Simulation summary

Calculations on the bismuth vanadate(010) surface [Pbcn, orthorhombic] (d$_{slab}$ = 11.9 Å) with HSE06 yield a computed electronic band gap of 4.02 eV.
With HISS+SOC, we obtain for Nb$_{2}$Pd [Fmmm, orthorhombic] a computed electronic band gap of 0.00 eV.
Calculations on the Pd$_{2}$In(001) surface [Pnma, orthorhombic] (d$_{slab}$ = 8.2 Å) with r²SCAN+rVV10 yield a computed electronic band gap of 0.00 eV.
Calculations on the Hf$_{5}$NbRu$_{4}$(101) surface [P4/mmm, tetragonal] (d$_{slab}$ = 12.6 Å) with r2SCAN yield a computed electronic band gap of 0.00 eV.
With HSE06, we obtain for the Mg$_{5}$TiIr$_{6}$(001) surface [Immm, orthorhombic] (d$_{slab}$ = 13.0 Å) a computed electronic band gap of 0.00 eV.
Calculations on the AgCuIn$_{2}$Te$_{4}$(100) surface [I$\bar{4}$2m, tetragonal] (d$_{slab}$ = 12.6 Å) with PBEsol yield a computed electronic band gap of 0.27 eV.
With optB88-vdW, we obtain for Zr6MnPb2 [P-62m] a computed electronic band gap of 0.00 eV.
With HISS, we obtain for the (100) surface of NaO3 [Imm2] (9.3 Å film) a computed electronic band gap of 0.00 eV.
With HSE06, we obtain for the MgSc$_{3}$Fe$_{2}$(110) surface [P4/mmm, tetragonal] (d$_{slab}$ = 8.8 Å) a computed electronic band gap of 0.00 eV.
With SOGGA, we obtain for the Ni$_{6}$Zn$_{8}$Ga(0001) surface [R$\bar{3}$, rhombohedral] (d$_{slab}$ = 9.7 Å) a computed electronic band gap of 0.00 eV.
With HISS, we obtain for the Li$_{2}$TlCl$_{3}$(010) surface [Immm, orthorhombic] (d$_{slab}$ = 7.7 Å) a computed electronic band gap of 4.65 eV.
Calculations on the LaIrAs$_{2}$(11$\bar{2}$0) surface [R$\bar{3}$m, rhombohedral] (d$_{slab}$ = 6.1 Å) with r2SCAN yield a computed electronic band gap of 0.00 eV.
Calculations on the V$_{3}$Cu(010) surface [Cmmm, orthorhombic] (d$_{slab}$ = 5.8 Å) with HSE06 yield a computed electronic band gap of 0.00 eV.
With HSE06, we obtain for the Cd$_{2}$HgS$_{3}$(100) surface [Cmc2$_{1}$, orthorhombic] (d$_{slab}$ = 12.4 Å) a computed electronic band gap of 2.15 eV.
With TM, we obtain for Z-phase TaCrN [P4/nmm] a computed electronic band gap of 0.00 eV.
Calculations on the Zr$_{3}$Zn$_{4}$In$_{2}$(001) surface [C2/m, monoclinic] (d$_{slab}$ = 14.7 Å) with r2SCAN yield a computed electronic band gap of 0.00 eV.
Calculations on NbRh2Zn [I4/mmm] with LDA yield a computed electronic band gap of 0.00 eV.
Calculations on Sr$_{2}$Zn$_{6}$Ga$_{3}$ [P$\bar{6}$2m, hexagonal] with HSE06 yield a computed electronic band gap of 0.00 eV.
Calculations on the (010) surface of La2MnNiO6 [P21/c] (10.8 Å film) with PBEsol yield a computed electronic band gap of 0.22 eV. Measurements on bulk La2MnNiO6 (P21/c) find a band gap of 1.4 eV.
Calculations on Ni4InSn6 [I-42m] with SCAN+rVV10 yield a computed electronic band gap of 0.00 eV.
With r2SCAN, we obtain for MnIr2Ga4 [C2/m] a computed electronic band gap of 0.00 eV.
With GW (G0W0 from PBEsol), we obtain for the In$_{2}$GaP$_{2}$Sb(010) surface [Cm, monoclinic] (d$_{slab}$ = 6.3 Å) a computed electronic band gap of 1.22 eV.
With HSE12s, we obtain for a (101) film of CaGe3 (about 13 Å thick, with Si for the outermost Ge) a computed electronic band gap of 0.00 eV.
Calculations on the Au$_{2}$ZnAt$_{4}$(101) surface [I$\bar{4}$2m, tetragonal] (d$_{slab}$ = 11.4 Å) with r2SCAN yield a computed electronic band gap of 1.35 eV.